Calculated properties

BaMg4 [I4/mmm] / PET-OMat-S (machine-learned potential) / volume per atom: 31.9 Å3/atom
BST 50/50 [Fm-3m], biaxial ε_∥ = +1%, (001) plane / DFT-r2SCAN / volume per atom: 12.6 Å3/atom
Pb2Bi [P6/mmm] / DFT-PBE / volume per atom: 31.8 Å3/atom
Hf2TiMoSi2 [P2_1/m], biaxial ε_∥ = -2.4%, (010) plane / MACE-MPA-0 (machine-learned potential) / volume per atom: 16.5 Å3/atom
Zn2NiO3 [P-3m1] / DFT-PBE / volume per atom: 9.9 Å3/atom
TlI [Fm-3m] / DFT-PBEsol / volume per atom: 40.7 Å3/atom; vs measured: TlI (Pm-3m): volume 36.99 Å³/atom (diffraction)
ordered Sc0.5In0.5N [C2/m] / DFT-PBEsol / volume per atom: 11.9 Å3/atom
ordered Sn0.25Si0.75 [P-4m2] / DFT-PBE / volume per atom: 23.9 Å3/atom
ZrMoN2 [P-3m1], +0.5% biaxial strain in the (11-20) plane / PET-MAD-S 1.6 (machine-learned potential) / volume per atom: 11.3 Å3/atom
TlBiW2O6 [Pmm2] / PET-OMat-S (machine-learned potential) / volume per atom: 14.3 Å3/atom
pyrite-type RuS2 [Pa-3] / DFT-r2SCAN / volume per atom: 14.9 Å3/atom; vs measured: volume 14.72 Å³/atom (diffraction)
ordered Zr0.5Ti0.5O2 [Cmmm], +2% uniaxial deformation along [100] / DFT-PBEsol / volume per atom: 11.6 Å3/atom